DFT results

crystal; symmetry; system; experiment; theory; remark; result
Mn8Co; I4/mmm; -; -; MEAM (force field); not the ground state; average volume per atom 12.2 Å^3/atom
Sr2RuGa3 (10-10); P63/mmc; 5.0 Å film; -; HSE06; -; computed energy gap 0.00 eV
AuI; C2/m; neutral missing Au atom (site 1 of 2), 32-atom cell, I-rich; -; mBEEF; doubtful: it includes the strain energy of another functional's geometry; E_f -0.27 eV
TaCr2; Fd-3m; Fe replacing Ta, 1 in 8; -; rev-vdW-DF2; doubtful: it includes the strain energy of another functional's geometry; substitutional energy 1.31 eV
La3Pt9AlB2; P-3m1; Sr replacing La (6-fold site), 1 in 6; -; r2SCAN; -; "lattice parameter a 5.837 angstrom; cell parameter along the c axis 9.197 angstrom; per-atom volume change ΔV/V0 -0.083 %"
wurtzite-derived Zn2PN3; -; Sn replacing P, 1 in 6; undoped Zn2PN3 (Cmc21): band gap = 4.2 eV (powder, N K-edge X-ray emission and absorption spectroscopy); r2SCAN; -; "computed widest gap in the density of states around EF 2.584 eV; computed ε(lowest unoccupied) − ε(highest occupied) 0.000 eV"
TaNbWMo3 (100); P21/m; 13.5 Å film; -; vdW-DF2; -; electron work function 4.77 eV
BaAl2S4; -; (100) film, about 8 Å thick (on the ordered crystal's own axes); -; optB88-vdW; -; E_vac − E_CBM 3.13 eV